Experimentally, unstrained TlPF6 (Pa-3) has a volume of 15.64 Å³/atom (diffraction). We ran LDA on TlPF6 (space group R-3m, rhombohedral) (under biaxial strain of +1.6% in the (0001) plane) and found that its volume per atom is 13.6 A^3/atom.
We ran LDA on Pd2Ga2Al intermetallic (space group P-3m1, trigonal) and found that its ΔE_f is -0.66 eV per atom.
When NiAs-type AlAs (space group P63/mmc) is calculated with HSE06, the electronic DOS in a window of about ±0.2 eV centered on the Fermi energy is 0.136 states/eV per atom.
We ran PBEsol on Ta4V4Al3Sn intermetallic (space group P2/m, monoclinic) and found that its bulk elastic modulus is 182 GPa.
We ran WC on the lead zinc selenide Pb3ZnSe4 (space group I-42m, tetragonal) and found that its directional harmonic mean hole mass ⟨1/m_h*⟩⁻¹ is 0.514 m₀.
When Mg5PdGa intermetallic (space group P4/mmm, tetragonal) is calculated with HSE06 (remark: doubtful: it includes the strain energy of another functional's geometry), the ΔE_f is -0.33 eV per atom.
We ran HSE12 on Sc2Se2Te (space group Immm, orthorhombic) (under biaxial strain of +1.5% in the (100) plane) and found that its theoretical band-gap energy is 1.72 eV.
We ran PBEsol on Sr2SiO4 (space group I4/mmm, tetragonal) (remark: without LO-TO splitting) and found that its ω_max(Γ) is 612 cm^-1.